Within PET-OMAD-S+D3(BJ) (machine-learned potential), ScYAl$_{2}$N$_{4}$ (No. 111) is found to have a compression modulus of 163 GPa.
Within GFN1-xTB (tight binding), GaB$_{5}$N$_{3}$P$_{3}$ (No. 38) is found to have an atomic volume of 14.1 Å^3/atom.
Experiment gives MgZnO2 (alloy, P63mc) a band gap of 4.5 eV (film). MgZnO2 (R-3m) (-1.2% uniaxial strain along [0001]) was studied in GW (G0W0 from PBE), where its theoretical band gap E$_{g}$ equals 4.27 eV.
Within MACE-MPA-0 (machine-learned potential), zinc-blende BP (F-43m) (-1.5% biaxial strain in the (001) plane) is found to have a wavenumber of the lowest-lying optical phonon at the Brillouin zone centre (negative if imaginary) of 498.9 cm^-1.